Computed values

tetragonal SiO₂ [I4₁/amd] was studied in PBEsol, where its V/N equals 9 Å³ per atom. As measured, SiO2 (P3121) has a volume of 12.58 Å³/atom (diffraction).
Within PBEsol, tetragonal Y₂Fe₂O₃S₃ [P4̄m2] is found to have a net spin moment of 0.4 μ_B/atom.
rhombohedral SnGe [R3m] ((0001) in-plane biaxial strain of +3%) was studied in PBE, where its DOS within ~0.2 eV of E_F equals 0.158 states/eV per atom.
trigonal MoMnP₂ [P3̄m1] was studied in PET-OMat-S (machine-learned potential), where its bulk modulus K equals 165 GPa.